DFT results

L12 CrPt3 (Pm-3m, cubic), +2.25% biaxial strain in the (110) plane, other dimensions held
functional: DFT (r2SCAN)
lowest zone-center optical phonon frequency (negative if imaginary): 104.0 cm-1

orthorhombic PbSbO2Br (Cmcm, orthorhombic)
functional: DFT (r2SCAN)
average volume per atom: 20 Å³ per atom

ZrTiSe4 (P2/m)
functional: HSE06+D3(BJ)
remark: without LO-TO splitting
top zone-centre optical mode: 309 cm-1

rhombohedral InGeS (R-3m, rhombohedral)
functional: rVV10
modulus of rigidity (Hill average): 19.74 GPa
Hill-averaged Young's modulus: 50.37 GPa
elastic modulus C11: 83.03 GPa
elastic modulus C12: 26.87 GPa
elastic modulus C13: 19.28 GPa
elastic modulus C33: 51.06 GPa

wurtzite CdSe (P63mc)
functional: DFT-PBEsol
mean κ_lat (T = 300 K): 7.878 W/mK
phonon thermal conductivity perpendicular to the c-axis at 300 K: 7.650 W/mK
c-axis phonon thermal conductivity κph at T = 300 K: 8.332 W/mK
directionally averaged lattice thermal conductivity at 300 K without isotope scattering: 8.091 W/mK
measured: thermal conductivity = 9 W/(m K) (295 K), thermal conductivity = 6.2 W/(m K) (hexagonal, point group 6mm, single crystal, in the basal plane, 293 K), thermal conductivity = 6.9 W/(m K) (hexagonal, single crystal, along c)

tetragonal Sr2CoO2Cl2 (I4/mmm, tetragonal)
functional: DFT (r2SCAN)
calculated VBM–CBM gap: 0.0 eV

monoclinic Cd5ZnSe2S2Te2 (Cm, monoclinic)
functional: CAM-B3LYP
calculated VBM–CBM gap: 3.8 eV

tetragonal InPtPd2 (P4/mmm, tetragonal)
functional: DFT-PBEsol
resistivity ρ at 300 K: 14 μΩ·cm

trigonal Hf2Nb2VN5 (P3m1, trigonal)
functional: PET-OMAD-S (machine-learned potential)
B0: 280 GPa

trigonal RbIrS2 (P-3m1, trigonal)
functional: DFT (LDA)
enthalpy of formation: -0.9 eV/atom

monoclinic Ba4SrAu2S7O (Cm, monoclinic), +3% biaxial strain in the (100) plane, other dimensions held
functional: DFT-PBEsol
lowest zone-center optical phonon frequency (negative if imaginary): 39.94 cm-1

tetragonal Ga3BP4 (P-4m2, tetragonal)
functional: DFT-PBEsol
lowest zone-center optical phonon frequency (negative if imaginary): 85.77 cm-1